First-principles data

crystal; symmetry; case; method; atomic volume [A^3/atom]; observed
LiMgZn3Al; R3m; -; vdW-DF2; 18.1; -
Mg2Pd3Sn2; R3m; -; WC; 18.5; -
TiHg; P4/nmm; -; rMS-RPBEl; 19.1; TiHg (P4/mmm): volume = 18.29 Å³/atom (diffraction)
La2Se3 (lanthanum(III) selenide); Pnma; -; r2SCAN; 28.4; -
Sn3N4; Pnma; -; Hartree-Fock+SOC; 12.8; -
LaGaAl; Amm2; -; r2SCAN; 24.7; -
AgInTe2 (silver indium telluride); I-42d; biaxial ε∥ = -2.4%, (100) plane; r2SCAN; 33.5; unstrained AgInTe2 (I-42d): volume = 33.02 Å³/atom (diffraction)
Au5Cu; P4/mmm; -; LDA; 15.7; -
ordered Hf0.5Ti0.5Ir; Imma; -; HSE06; 16.1; -
Ag4Au2TaNbS8; P-4m2; -3% biaxial strain in the (001) plane; r2SCAN; 25.9; -
Ti2Ru3Ga; P4/mmm; -; r2SCAN; 14.1; -
InGa4P2Sb3; R3m; 1 GPa; LDA; 25.4; -